Bi3AlO6 (R3, #146), (0001) plane strained biaxially by +1.5% by DFT-PBE => mean atomic volume 14.8 Å³/atom
Ag2CuSn (P3m1, #156), P = 5 GPa by DFT-r2SCAN => DOS within ~0.2 eV of EF 0.302 states/eV per atom, Fermi-surface average of vF 9.933 10⁵ m/s
RuNiCo2 (P4/mmm, #123), P = 6 GPa by revPBE => mean atomic volume 11.7 Å³/atom
Sr2InTaO6 (P4/mmm, #123), lattice fixed to that of Sr2InVO6 by AM05 => calculated minimum vertical band gap 2.217 eV [experimental value: unstrained Sr2InTaO6 (P21/c): band gap 3.84 eV (powder, diffuse reflectance)]